formula & symmetry & case & method & mean atomic volume [A^3/atom] & expt. \\
\hline
LiPN2 & I-42d & - & PET-OMat-S+D3(BJ) (machine-learned potential) & 9.1 & volume 9.31 Å³/atom (diffraction) \\
PdTiGe & P-62m & - & hybrid DFT (HSE06) & 15.4 & volume 15.52 Å³/atom (293 K, diffraction) \\
Co$_2$YbGe$_2$ & I4/mmm & - & hybrid DFT (HSE06) & 15.8 & - \\
Al$_3$Ga$_2$Se$_8$ & C2/m & - & hybrid DFT (HSE06) & 21.9 & - \\
Cu2TlAlS4 & I-4 & - & SevenNet-l3i5 (machine-learned potential) & 20.7 & - \\
Ti$_5$TaC$_3$ & P31m & - & PET-OMAD-S (machine-learned potential) & 13.0 & - \\
hcp Al & P6$_3$/mmc & - & DFT (PBEsol) & 16.3 & Al (Fm-3m): volume 16.60 Å³/atom (diffraction) \\
SrCuGe & P63/mmc & - & DFT (PBEsol) & 22.8 & - \\
double perovskite TaAlSr$_2$O$_6$ & - & under 2 GPa & DFT (PBEsol) & 11.6 & - \\
ordered Sn$_{0.25}$Si$_{0.75}$O$_2$ & C2/m & - & optB88-vdW & 9.0 & - \\
SiP & R-3m & under 3 GPa & SevenNet-l3i5+D3(BJ) (machine-learned potential) & 19.1 & SiP (Cmc21) at ambient pressure: volume 20.64 Å³/atom (293 K, diffraction) \\
BaSrSc2Te6 & Cm & - & optB88-vdW & 37.7 & - \\
NaLiMgSe2 & P3m1 & - & MS1 & 22.4 & - \\
Al$_2$O$_3$ & R3m & +3% (0001) biaxial strain & BLYP+D3(BJ) & 9.6 & unstrained Al2O3 (R-3c): volume 8.50 Å³/atom (diffraction) \\
B1 InAs & - & - & DFT (LDA) & 22.0 & InAs (F-43m): volume 27.79 Å³/atom (diffraction) \\
Ga2BP3 & P3m1 & -2.25% biaxial strain in the (0001) plane & PET-OMat-S (machine-learned potential) & 17.0 & - \\